DFT results

BiSbAs2 in R3m, -1% uniaxial strain along [1-100]
functional: HSEsol
DOS within ~0.2 eV of E$_F$: 0.109 states/eV per atom

Sc-Ir-Ag compound Sc$_2$IrAg in P4/mmm
functional: HSEsol+SOC
DOS within ~0.2 eV of E$_F$: 0.407 states/eV per atom
⟨v$_F$⟩: 5.018 10⁵ m/s

HfSe$_3$TeZr in P3m1, -2.25% uniaxial strain along [1-100]
functional: r2SCAN+D3(BJ)
DOS within ~0.2 eV of E$_F$: 0.155 states/eV per atom
strain energy: 4.431 meV per atom
uniaxial stress (+ tensile, − compressive): -2.228 GPa

Co2FeAl in Fm-3m
functional: optB88-vdW
DOS within ~0.2 eV of E$_F$: 0.289 states/eV per atom
⟨v$_F$⟩: 5.893 10⁵ m/s
degree of spin polarisation around E$_F$: 48.10 %
maximum atom-resolved spin moment: 2.693 μ_B
measured: CoFe0.5Al0.5 (Pm-3m): ordered moment 2.68 μB (film, 10 nm, for Fe, 300 K, XMCD sum rules)

YAgCuSi2 in I-4m2
functional: r2SCAN
DOS within ~0.2 eV of E$_F$: 0.197 states/eV per atom
direction-averaged Drude plasma frequency: 4.582 eV
in-plane Drude plasma frequency: 4.713 eV
intraband plasma energy for polarisation parallel to the c axis: 4.307 eV
direction-averaged ρλ: 20.05 10⁻¹⁶ Ω m²
ab-plane ρ × λ: 20.09 10⁻¹⁶ Ω m²

Ca$_2$PSiSn$_2$ in P4mm, on the lattice of Ca2Sn2AsP
functional: PBEsol
DOS within ~0.2 eV of E$_F$: 0.399 states/eV per atom
direction-averaged Drude plasma frequency: 3.598 eV
in-plane Drude plasma frequency: 3.997 eV
intraband plasma energy for polarisation parallel to the c axis: 2.622 eV
direction-averaged ρλ: 23.67 10⁻¹⁶ Ω m²
ab-plane ρ × λ: 19.45 10⁻¹⁶ Ω m²

Ta-Pd compound TaPd$_2$ in Immm, +2.4% biaxial strain in the (001) plane
functional: PBEsol
remark: doubtful: the average over energy may be far from the value at the Fermi level itself, and can even change the other way
DOS within ~0.2 eV of E$_F$: 0.612 states/eV per atom

TaAgCu4 in F-43m
functional: r2SCAN+SOC
DOS within ~0.2 eV of E$_F$: 0.241 states/eV per atom